DFT results

BaSO4 (Pnma) / hybrid DFT (HSE06) / cell parameter a: 8.911 Å / lattice constant b: 5.507 Å / c-axis length: 7.199 Å / theoretical density: 4.388 g/cm3 / mean nearest-neighbour distance: 1.690 Å / separation of the closest pair of atoms: 1.461 Å [lab value: a = 8.884, b = 5.457, c = 7.157 Å (diffraction, on the paper's own axes), density 4.45 g/cm³ (barite, 298 K)]
Cu2Al3 (P-3m1), Hg substituting for Al (11-fold site), 1 in 18 / DFT (LDA) / average DOS within approximately ±0.4 eV of the Fermi level: 0.276 states/eV per atom
AlNaSi (P4/nmm, No. 129), neutral Na vacancy (VNa), 24-atom simulation cell / DFT (LDA) (remark: doubtful) / average DOS within approximately ±0.4 eV of the Fermi level: 0.179 states/eV per atom
Ag₂Al₄Cu₃Ti (Cm, No. 8), (010) face, film thickness 8.3 Å / DFT (r2SCAN) / average DOS within approximately ±0.2 eV of the Fermi level: 0.447 states/eV per atom
KO₆RuTe (P312, No. 149) / DFT (r2SCAN) (remark: not the ground state) / magnetic moment per atom: 0.33 μ_B/atom
AlAu₃Ga₄Y₂ (C222, No. 21), Zr substitutional on Y (ZrY), 1 of 6 replaced / DFT (r2SCAN) / ΔE_sub: 1.35 eV
CrRh4CuGa2 (P4/mmm) / DFT (PBEsol) / cell parameter a: 4.176 Å / c-axis length: 5.996 Å
CdMg₂S₃TeZn (Pm, No. 6) / HLE17 / conduction-band effective mass: 0.28 m0
ordered CdS₀.₂₅Se₀.₇₅ (P3m1, No. 156), Hg substitutional on Cd (HgCd) (site 3 of 8), 1 of 24 replaced / DFT (r2SCAN) / cell parameter a: 4.296 Å / c-axis length: 28.02 Å / average distance from the impurity site to the 4 nearest atoms: 2.668 Å / ΔV/V (per-atom volumes): 0.121 %
MoTa (I4/mmm, No. 139), (110) face, film thickness 14.4 Å / BEEF-vdW / workfunction: 4.24 eV
Cd3ZnTeSe3 (Cm) / PET-OMat-S (machine-learned potential) / V/N: 29.7 Å3/atom
Bi₂S₂Se (Immm, No. 71) / hybrid DFT (HSE06) / computed Eg (direct): 1.495 eV